Calculated properties

HfGeAs (P4/nmm); r2SCAN; unscreened plasma energy of the conduction electrons 5.27 eV; lowest principal unscreened plasma frequency 2.68 eV; energy of the lowest plasmon mode 19.06 eV; solar absorptance of an opaque sample 47 %; daylight transmission at 10 nm thickness 27 %; width of the hyperbolic frequency range 0.00 eV
SrAg6Si2 (P4/mmm); r2SCAN; unscreened plasma energy of the conduction electrons 5.34 eV; lowest principal unscreened plasma frequency 5.18 eV; plasmonic figure of merit −ε′/ε″ at 633 nm 0.42; solar absorptance of an opaque sample 37 %; daylight transmission at 10 nm thickness 31 %; width of the hyperbolic frequency range 0.00 eV
Sr2Pd4SnSb3 (#115); r2SCAN; unscreened plasma energy of the conduction electrons 4.61 eV; lowest principal unscreened plasma frequency 3.62 eV; energy of the lowest plasmon mode 12.75 eV; plasmonic figure of merit −ε′/ε″ at 633 nm 0.86; solar absorptance of an opaque sample 39 %; daylight transmission at 10 nm thickness 55 %
ZrVB2 (#38); r2SCAN; unscreened plasma energy of the conduction electrons 2.76 eV; lowest principal unscreened plasma frequency 2.08 eV; energy of the lowest plasmon mode 20.82 eV; solar absorptance of an opaque sample 47 %; daylight transmission at 10 nm thickness 23 %; width of the hyperbolic frequency range 0.00 eV
CaAuBi (#160); r²SCAN+rVV10; unscreened plasma energy of the conduction electrons 2.07 eV; energy of the lowest plasmon mode 11.84 eV; solar absorptance of an opaque sample 53 %; daylight transmission at 10 nm thickness 25 %; width of the hyperbolic frequency range 0.00 eV; average interband contribution to Im(ε) in the 800–2500 nm range 17
Zr6RuIn (#148); r2SCAN; unscreened plasma energy of the conduction electrons 3.00 eV; lowest principal unscreened plasma frequency 2.57 eV; energy of the lowest plasmon mode 15.39 eV; plasmonic figure of merit −ε′/ε″ at 633 nm 0.04; solar absorptance of an opaque sample 39 %; daylight transmission at 10 nm thickness 20 %
Y6Zn5Si (#65); r2SCAN; unscreened plasma energy of the conduction electrons 2.85 eV; lowest principal unscreened plasma frequency 2.47 eV; energy of the lowest plasmon mode 13.20 eV; solar absorptance of an opaque sample 46 %; daylight transmission at 10 nm thickness 23 %; width of the hyperbolic frequency range 0.00 eV
YSc2Ru3 (#123); r2SCAN; unscreened plasma energy of the conduction electrons 6.86 eV; lowest principal unscreened plasma frequency 6.43 eV; energy of the lowest plasmon mode 11.25 eV; solar absorptance of an opaque sample 39 %; daylight transmission at 10 nm thickness 34 %; width of the hyperbolic frequency range 0.00 eV
La2Zn2Ge3 (#63); r2SCAN; unscreened plasma energy of the conduction electrons 2.88 eV; lowest principal unscreened plasma frequency 2.66 eV; energy of the lowest plasmon mode 14.25 eV; solar absorptance of an opaque sample 42 %; daylight transmission at 10 nm thickness 23 %; width of the hyperbolic frequency range 0.00 eV
Sr2RuIrIn4 (#38); r2SCAN; unscreened plasma energy of the conduction electrons 3.93 eV; lowest principal unscreened plasma frequency 2.22 eV; energy of the lowest plasmon mode 11.88 eV; plasmonic figure of merit −ε′/ε″ at 633 nm 0.20; solar absorptance of an opaque sample 42 %; daylight transmission at 10 nm thickness 33 %
La2Sc2Sb2P (I4/mmm); r²SCAN+rVV10; unscreened plasma energy of the conduction electrons 2.82 eV; lowest principal unscreened plasma frequency 2.40 eV; energy of the lowest plasmon mode 13.94 eV; solar absorptance of an opaque sample 58 %; daylight transmission at 10 nm thickness 41 %; width of the hyperbolic frequency range 0.00 eV
Y2ScZr3N6 (#12); r2SCAN; unscreened plasma energy of the conduction electrons 5.96 eV; lowest principal unscreened plasma frequency 5.82 eV; energy of the lowest plasmon mode 2.37 eV; above-plasmon transparency window width 0.45 eV; plasmonic figure of merit −ε′/ε″ at 633 nm 4.0; solar absorptance of an opaque sample 31 %
Ta2PtCu (#25); r2SCAN; unscreened plasma energy of the conduction electrons 3.38 eV; lowest principal unscreened plasma frequency 2.51 eV; energy of the lowest plasmon mode 16.86 eV; solar absorptance of an opaque sample 45 %; daylight transmission at 10 nm thickness 22 %; width of the hyperbolic frequency range 0.00 eV
Y2PdPt9 (P4/mmm); r2SCAN; unscreened plasma energy of the conduction electrons 3.84 eV; lowest principal unscreened plasma frequency 2.49 eV; energy of the lowest plasmon mode 21.65 eV; solar absorptance of an opaque sample 36 %; daylight transmission at 10 nm thickness 18 %; width of the hyperbolic frequency range 0.00 eV
Ir2InGa2 (#127); r2SCAN; unscreened plasma energy of the conduction electrons 5.06 eV; lowest principal unscreened plasma frequency 3.90 eV; energy of the lowest plasmon mode 15.93 eV; solar absorptance of an opaque sample 40 %; daylight transmission at 10 nm thickness 26 %; width of the hyperbolic frequency range 0.00 eV
C40 vanadium disilicide; r2SCAN; unscreened plasma energy of the conduction electrons 2.82 eV; lowest principal unscreened plasma frequency 2.38 eV; energy of the lowest plasmon mode 21.25 eV; solar absorptance of an opaque sample 51 %; daylight transmission at 10 nm thickness 21 %; width of the hyperbolic frequency range 0.00 eV; vs observed: plasma energy 2.75 eV (Drude fit to optical constants)
BaSr2In3 (#123); r2SCAN; unscreened plasma energy of the conduction electrons 4.80 eV; lowest principal unscreened plasma frequency 4.34 eV; energy of the lowest plasmon mode 9.67 eV; plasmonic figure of merit −ε′/ε″ at 633 nm 0.51; solar absorptance of an opaque sample 35 %; daylight transmission at 10 nm thickness 33 %
Ba2Au4InSi3 (#115); r2SCAN; unscreened plasma energy of the conduction electrons 4.97 eV; lowest principal unscreened plasma frequency 4.39 eV; energy of the lowest plasmon mode 11.97 eV; plasmonic figure of merit −ε′/ε″ at 633 nm 0.13; solar absorptance of an opaque sample 40 %; daylight transmission at 10 nm thickness 30 %
YZr11 (#191); r2SCAN; unscreened plasma energy of the conduction electrons 2.74 eV; energy of the lowest plasmon mode 15.85 eV; plasmonic figure of merit −ε′/ε″ at 633 nm 0.16; solar absorptance of an opaque sample 37 %; daylight transmission at 10 nm thickness 20 %; width of the hyperbolic frequency range 0.00 eV
TlCu2S2 (#139); r2SCAN; unscreened plasma energy of the conduction electrons 2.89 eV; lowest principal unscreened plasma frequency 1.83 eV; energy of the lowest plasmon mode 1.30 eV; above-plasmon transparency window width 0.59 eV; solar absorptance of an opaque sample 65 %; daylight transmission at 10 nm thickness 52 %
Hf2Ge (P-62m); r2SCAN; unscreened plasma energy of the conduction electrons 3.05 eV; lowest principal unscreened plasma frequency 2.00 eV; energy of the lowest plasmon mode 18.20 eV; solar absorptance of an opaque sample 46 %; daylight transmission at 10 nm thickness 18 %; width of the hyperbolic frequency range 0.00 eV
VMnFe6 (Pm-3); r2SCAN; unscreened plasma energy of the conduction electrons 3.34 eV; energy of the lowest plasmon mode 11.64 eV; solar absorptance of an opaque sample 41 %; daylight transmission at 10 nm thickness 17 %; average interband contribution to Im(ε) in the 800–2500 nm range 39
CaPt3Si (#107); r2SCAN; unscreened plasma energy of the conduction electrons 3.25 eV; lowest principal unscreened plasma frequency 3.18 eV; energy of the lowest plasmon mode 13.90 eV; plasmonic figure of merit −ε′/ε″ at 633 nm 0.18; solar absorptance of an opaque sample 41 %; daylight transmission at 10 nm thickness 21 %
Hf4CuSnC2 (P-6m2); r2SCAN; unscreened plasma energy of the conduction electrons 3.72 eV; lowest principal unscreened plasma frequency 2.51 eV; energy of the lowest plasmon mode 17.30 eV; solar absorptance of an opaque sample 45 %; daylight transmission at 10 nm thickness 29 %; width of the hyperbolic frequency range 0.00 eV
Sr2Cu3As4 (#115); r2SCAN; unscreened plasma energy of the conduction electrons 2.90 eV; lowest principal unscreened plasma frequency 2.38 eV; energy of the lowest plasmon mode 14.81 eV; solar absorptance of an opaque sample 58 %; daylight transmission at 10 nm thickness 37 %; width of the hyperbolic frequency range 0.00 eV
IrCu4Zn5 (#123); r2SCAN; unscreened plasma energy of the conduction electrons 6.98 eV; lowest principal unscreened plasma frequency 5.45 eV; energy of the lowest plasmon mode 13.90 eV; plasmonic figure of merit −ε′/ε″ at 633 nm 1.3; solar absorptance of an opaque sample 26 %; daylight transmission at 10 nm thickness 37 %
CaAuGaAl (C2/m); r2SCAN; unscreened plasma energy of the conduction electrons 4.63 eV; lowest principal unscreened plasma frequency 4.20 eV; energy of the lowest plasmon mode 13.16 eV; plasmonic figure of merit −ε′/ε″ at 633 nm 0.06; solar absorptance of an opaque sample 41 %; daylight transmission at 10 nm thickness 22 %
La6ScSe8 (#225); r²SCAN+rVV10; unscreened plasma energy of the conduction electrons 3.22 eV; energy of the lowest plasmon mode 1.63 eV; above-plasmon transparency window width 0.00 eV; solar absorptance of an opaque sample 59 %; daylight transmission at 10 nm thickness 75 %; average interband contribution to Im(ε) in the 800–2500 nm range 5.0
Pd8As (#139); r2SCAN; unscreened plasma energy of the conduction electrons 4.69 eV; lowest principal unscreened plasma frequency 4.54 eV; plasmonic figure of merit −ε′/ε″ at 633 nm 0.77; solar absorptance of an opaque sample 28 %; daylight transmission at 10 nm thickness 22 %; width of the hyperbolic frequency range 0.00 eV
Cu2Au6Al (#12); r2SCAN; unscreened plasma energy of the conduction electrons 7.08 eV; lowest principal unscreened plasma frequency 6.03 eV; plasmonic figure of merit −ε′/ε″ at 633 nm 1.8; solar absorptance of an opaque sample 23 %; daylight transmission at 10 nm thickness 41 %; width of the hyperbolic frequency range 0.00 eV
MgNi2As2 (C2/m); r2SCAN; unscreened plasma energy of the conduction electrons 4.66 eV; lowest principal unscreened plasma frequency 3.97 eV; energy of the lowest plasmon mode 17.64 eV; solar absorptance of an opaque sample 45 %; daylight transmission at 10 nm thickness 29 %; width of the hyperbolic frequency range 0.00 eV
Sr2Au3Zn (Fmmm); r2SCAN; unscreened plasma energy of the conduction electrons 5.09 eV; lowest principal unscreened plasma frequency 4.14 eV; energy of the lowest plasmon mode 8.00 eV; plasmonic figure of merit −ε′/ε″ at 633 nm 0.47; solar absorptance of an opaque sample 38 %; daylight transmission at 10 nm thickness 39 %